Simulation summary

With r²SCAN, we obtain for Sr2Ag2SeTeF2 (Cmm2) a volume per atom of 21 Å³/atom.

Calculations on Al3Sb2Se (Immm) with PBEsol yield a formation energy from the elements of -0.2 eV/atom.

With SevenNet-0 (machine-learned potential), we obtain for IrCo2PdGa4 (C2) a volume per atom of 13 Å³/atom.

With PBEsol, we obtain for Mo7Rh6 intermetallic (R-3m) a formation energy from the elements of 0.0 eV/atom.

Calculations on magnesium zinc sulfide (Mg4ZnS5) (R3m) (+1.5% [11-20] uniaxial strain, lateral dimensions fixed) with AK13 yield an electron effective mass of 0.46 m_e.

Calculations on rocksalt cadmium(II) telluride (+1.6% [001] uniaxial strain, lateral dimensions fixed) with HSE06 yield a theoretical electronic band gap of 0.0 eV. When unstrained CdTe (F-43m) is measured, the band gap is 1.44 eV.

Calculations on cesium thallium tantalum chloride (CsTlTaCl6) (P3m1) ((0001) in-plane biaxial strain of -1.5%) with r²SCAN yield a cell length a of 7.003 Å, a unit-cell parameter c of 6.048 Å, a D_calc of 4.725 g/cm³, a nearest-neighbor distance averaged over all atoms of 2.623 Å, a smallest first-neighbour distance of thallium of 3.267 Å and a maximum first-shell bond length around thallium of 3.508 Å.

Calculations on Co4CuPt3 intermetallic (Cm) with MS-B86bl yield a net magnetization of 1.1 μB per atom.

With HSE06, we obtain for Ca4SbBr5 (C2/m) a theoretical minimum direct energy gap of 2.187 eV and a directional harmonic mean hole mass ⟨1/m_h*⟩⁻¹ of 0.559 m_e.

Calculations on NaPbSeF (P4/nmm) with PBEsol yield a D_calc of 6.481 g/cm³, a nearest-neighbor distance averaged over all atoms of 2.692 Å, a cell length a of 4.204 Å, a unit-cell parameter c of 9.514 Å and a ⟨d⟩ from the Na site to its 8 NNs of 2.909 Å.

With r²SCAN, we obtain for RuPt6Ni intermetallic (P4/mmm) a net magnetization of 0.6 μB per atom.

With LDA, we obtain for Ta2W2Cu intermetallic (I4/mmm) a near-Fermi-level density of states (DOS, window half-width ≈ 0.2 eV) of 0.582 states/eV per atom.

Calculations on MoTaSeTe3 (P3m1) with optB86b-vdW yield a near-Fermi-level density of states (DOS, window half-width ≈ 0.4 eV) of 0.497 states/eV per atom, a near-E_F spin polarization of -0.98 % and a maximum atom-resolved spin moment of 0.148 Bohr magnetons.

Calculations on hafnium zirconium silicide (HfZrSi2) (P4/mmm) (uniaxial strain ∥ [100]: +2%) with SevenNet-l3i5 (machine-learned potential) yield a lowest zone-centre optic mode frequency (negative when imaginary) of 79.31 1/cm.

With HSE06, we obtain for BaZnCd6 intermetallic (P4/mmm) a volume per atom of 26 Å³/atom.

Calculations on barium nickel niobium oxide (Ba4NiNbO8) (Cmmm) with PBEsol+DMFT yield a largest long-lived d-shell local moment in the paramagnetic state of 1.037 Bohr magnetons and a max. instantaneous d moment of 1.388 Bohr magnetons.